Calculated properties

At the DFT (PBEsol) level, CoZnOTe [P3m1] shows an electronic DOS in a window of about ±0.2 eV centered on the Fermi energy of 0.716 states/eV per atom, a mean carrier speed at the Fermi energy of 2.938 10⁵ m/s, a spin polarization P close to the Fermi level of -78.06 % and a maximum local spin moment of 2.161 μB.
At the TPSS level, cubic LaMnO$_3$ (pressure: 2 GPa) shows an electronic DOS in a window of about ±0.2 eV centered on the Fermi energy of 0.229 states/eV per atom, a spin polarization P close to the Fermi level of -23.48 % and a maximum local spin moment of 3.296 μB. When LaMnO3 (Pnma) at ambient pressure is measured, the ordered moment is 3.87 μB (for Mn).
At the DFT (PBEsol) level, MnFePtNi$_9$ [Amm2] ((001) plane strained biaxially by -1.2%) shows an electronic DOS in a window of about ±0.4 eV centered on the Fermi energy of 1.165 states/eV per atom, a spin polarization P close to the Fermi level of -31.06 %, a maximum local spin moment of 3.133 μB, a strain energy of 3.924 meV atom⁻¹ and an average in-plane stress (tensile positive) of -4.760 GPa.
According to DFT (PBE), CsMn$_2$P$_2$ [I4/mmm] has a net magnetic moment μ of 0.73 μB/atom.